DFT results

Formula, Space group, Case, Theory, Remark, Result, measured
In2AlSb3 (indium aluminum antimonide), "I-4m2, #119", +0.5% biaxial strain parallel to (001), PET-OMat-S (machine-learned potential), -, V/N 34.4 A^3/atom, -
TiSi3O8, P3m1, "+4.5% biaxial strain in the (10-10) plane, other dimensions held", r²SCAN, -, hole effective mass m_h* harmonically averaged over directions 1.531 m_e; mean in-plane stress σ_∥ (positive = tensile) 11.83 GPa, -
CdZnTe2, P-4m2, +0.8% uniaxial strain along [001], PBE, doubtful, ε(0) 13.1, -
V3Mn3GeSi2, "Ima2, #46", -, PBE, -, net spin moment 0.03 μ_B/atom, -
NaAgCr2F8 (sodium silver chromium fluoride), "Immm, #71", -, r2SCAN+rVV10, -, net spin moment 0.50 μ_B/atom, -
ordered ZnS0.5Se0.5, "R3m, #160", -, Stillinger-Weber (force field), -, V/N 21.4 A^3/atom, -
B1 SrTe, -, -1.2% [001] uniaxial strain, PBE, -, ε(0) 11.8, -
VMnP2S6, "C2, #5", -, rVV10, doubtful, hole effective mass m_h* harmonically averaged over directions 2.605 m_e, -
CaH2O2, -, "two-dimensional crystal, isotropic in-plane strain of -1.5%", PBEsol, -, lowest zone-centre optic mode frequency (negative when imaginary) 248.1 cm-1, -
ordered Sn0.5Ge0.5Se0.5Te0.5, "R3m, #160", -0.5% biaxial strain parallel to (11-20), PBE, -, V/N 27.9 A^3/atom, -
Li3Fe3NiO8 (lithium iron nickel oxide), "R-3m, #166", -, r²SCAN, -, net spin moment 1.00 μ_B/atom, -
Cd3InScO6 (cadmium indium scandium oxide), "R3m, #160", -, SevenNet-l3i5 (machine-learned potential), -, V/N 15.2 A^3/atom, -
CaPbTi2O6 (calcium lead titanium oxide), "Amm2, #38", -, PBE, -, theoretical energy band gap 2.34 eV, -
intermetallic Co2NiCu2, "P3m1, #156", -1.5% [0001] uniaxial strain, EAM (force field), -, strain energy 1.968 meV/atom; uniaxial stress σ (positive in tension) -3.677 GPa, -
GaTaO4 (gallium tantalum oxide), "C2, #5", -, TPSS, doubtful: it includes the strain energy of another functional's geometry, configurational energy (P3121 ordering taken as zero) 17.99 meV/atom, -
W2Se3Te, P3m1, -, PBE+D3(BJ), -, hole effective mass m_h* harmonically averaged over directions 0.950 m_e, -
KScZr2O6 (potassium scandium zirconium oxide), "Pmm2, #25", -, r²SCAN, -, electron band mass 2.69 m_e, -
ZrSSe, -, "two-dimensional crystal, in the SnSSe lattice", revPBE, -, EA 5.03 eV, -
zinc blende ZnS, "F-43m, #216", -, PBEsol, -, ΔE relative to P63mc -0.52 meV/atom, -
GeSb2Te4, -, "two-dimensional crystal, uniaxially strained in-plane by -0.5%, normal to a shortest lattice vector", r²SCAN, -, "strain energy 0.210 meV/atom; σ_2D (uniaxial, tensile positive) -0.498 N/m", -
delafossite ScCuO2, R-3m, -, PBEsol, -, unit-cell edge length a 3.207 Å; length of lattice vector c 16.98 Å; mass density 4.627 g/cm^3; average nearest-neighbor distance ⟨d_NN⟩ 1.890 Å; minimum first-shell distance around Sc 2.111 Å; first-shell Sc bond distance (max.) 2.111 Å, "a = 3.22, c = 17.1 Å (3-layer polytype, powder)"
intermetallic In2NiSn, "P3m1, #156", at p = 2 GPa, PBE, -, theoretical energy band gap 0.00 eV, -
intermetallic Ni4Al3Sn, "Im-3m, #229", -, PET-OMat-S (machine-learned potential), -, lowest zone-centre optic mode frequency (negative when imaginary) 86.36 cm-1, -
MnFeAlAs (manganese iron aluminum arsenide), "P21, #4", -1% [100] uniaxial strain, PBEsol, -, V/N 12.5 A^3/atom, -
double perovskite Ba2ScNbO6, "Fm-3m, #225", -, BLYP, -, V/N 14.7 A^3/atom, -
SbB7N8, "Amm2, #38", -, rev-vdW-DF2, -, formation energy from the elements -0.70 eV atom⁻¹, -
face-centered cubic Ta, -, -, r²SCAN, -, V/N 18.7 A^3/atom, Ta (P-421m): volume = 18.34 Å³/atom (diffraction)
ordered Hf0.5Zr0.5S2, -, "two-dimensional crystal, uniaxially strained in-plane by +3%, normal to a shortest lattice vector", PBE, -, in-plane transverse strain -0.490 %, -
wurtzite InSb, -, -, HSE06, -, theoretical lowest direct bandgap 0.307 eV, "InSb (sphalerite, F-43m): band gap = 0.18 eV (at Γ)"
willemite-II Si3N4, "I-43d, #220", at p = 3 GPa, LDA, -, theoretical lowest direct bandgap 4.149 eV, "Si3N4 (c (cubic), Fd-3m) at ambient pressure: band gap = 4.8 eV"
Zr2V3Ni, R-3m, -, PBEsol, -, formation energy from the elements -0.14 eV atom⁻¹, -
ordered Ru3Ge0.5Sn0.5, "R-3m, #166", -, WC, -, net spin moment 0.31 μ_B/atom, -